Calculated properties

1. NiSiP2 (space group P-4m2), +1% biaxial strain in the (001) plane: MS2 calculated band gap 0.0 eV
2. As2SSe2 (space group R-3m): PET-OMat-S+D3(BJ) (machine-learned potential) heat of formation -0.2 eV per atom
3. NiCoFeMn (space group I-4m2): DFT (PBEsol) bulk elastic modulus 244 GPa
4. C4H5N3O2 (space group P1), under uniaxial strain of -2% in the [010] direction: r²SCAN+D3(BJ) (remark: doubtful: it relaxed to a cell whose proportions differ from the given one's by over 8%) atomic volume 9 Å³ per atom [experimental value: unstrained C4H5N3O2 (P1): volume = 9.69 Å³/atom (105 K, diffraction)]
5. CuLuO3 (space group Pbcm): r²SCANh calculated band gap 1.9 eV
6. Pb7Si (space group P-4m2): SevenNet-0 (machine-learned potential) (remark: doubtful: it relaxed to a cell whose proportions differ from the given one's by over 8%) heat of formation 0.4 eV per atom
7. PtPdFe2Te8 (space group C2/m): DFT (LDA) (remark: doubtful: it includes the strain energy of another functional's geometry) heat of formation -0.3 eV per atom
8. Sc3CoCd (space group P63/mmc): MACE-MPA-0 (machine-learned potential) bulk elastic modulus 46 GPa
9. KSbBr4 (space group C2/m): TASK calculated band gap 2.4 eV
10. AgCaSe2 (space group P4/mmm): WC (remark: without LO-TO splitting) highest-frequency Γ mode without LO–TO splitting 254 cm^-1
11. CrCs2Br6 (space group Fm-3m), under uniaxial strain of +1% in the [110] direction: optB88-vdW atomic volume 32 Å³ per atom
12. Ti2HfS2Se4 (space group P3m1): r²SCAN+D3(BJ) atomic volume 22 Å³ per atom
13. VNi3Se4 (space group P-42m), +2% biaxial strain in the (001) plane: optB88-vdW DOS within ~0.2 eV of EF 1.069 states/eV per atom
14. C2H4N2NiSe4 (space group P21/c): LDA+U electron effective mass 2.31 m0
15. AlZnIr2 (space group Pm-3m): DFT (PBEsol) heat of formation -0.6 eV per atom
16. L12 CuAu3, -2% (111) biaxial strain: PET-MAD-S 1.6 (machine-learned potential) atomic volume 16 Å³ per atom [experimental value: unstrained CuAu3 (Pm-3m): volume = 15.58 Å³/atom (diffraction)]
17. PdZr2Si2 (space group P4/mbm): SevenNet-l3i5 (machine-learned potential) elastic stiffness constant C44 79.72 GPa, VRH Poisson's ratio 0.303, vL (polycrystal) 5.779 km/s, polycrystalline transverse sound velocity 3.071 km/s, ΘD (elastic) 396.1 K
18. Si2H6O2S (space group Cmcm): MGGAC (remark: doubtful) electron effective mass 1.09 m0
19. Pt6Zr2B (space group Fm-3m): hybrid DFT (HSE06) minimum optical phonon frequency ω_min at the Γ point (imaginary modes negative) 31.69 cm^-1
20. PtCuF4 (space group C2/m), on the lattice of PtAgF4: hybrid DFT (HSE06) net magnetization 0.2 Bohr magnetons per atom
21. Nb3Ir2 (space group P4/mmm): PET-OMAD-S (machine-learned potential) elastic stiffness constant C44 56.37 GPa, VRH Poisson's ratio 0.378, vL (polycrystal) 4.671 km/s, polycrystalline transverse sound velocity 2.066 km/s, ΘD (elastic) 275.1 K [experimental value: Nb0.6Ir0.4 (alloy): Debye temperature = 371 K]
22. LiNaK4B2P4 (space group Cm): r²SCANh onset energy of strong light absorption (abs. coeff. 10/μm) 3.125 eV, power reflection coefficient at 589 nm 16.88 %, refractive index n (λ = 589 nm) 2.395, optical constant k at λ = 589 nm 0.000, refractive index n (λ = 193 nm) 1.819, optical constant k at λ = 193 nm 1.175
23. ordered Cs0.5Na0.5Br (space group P4/nmm): PBEsol+D3(BJ) minimum optical phonon frequency ω_min at the Γ point (imaginary modes negative) 19.52 cm^-1
24. Pt2Fe5Mn (space group Pmmm): BLYP DOS within ~0.2 eV of EF 0.839 states/eV per atom, spin polarization near the Fermi level -53.98 %, highest spin moment of any atom 3.459 Bohr magnetons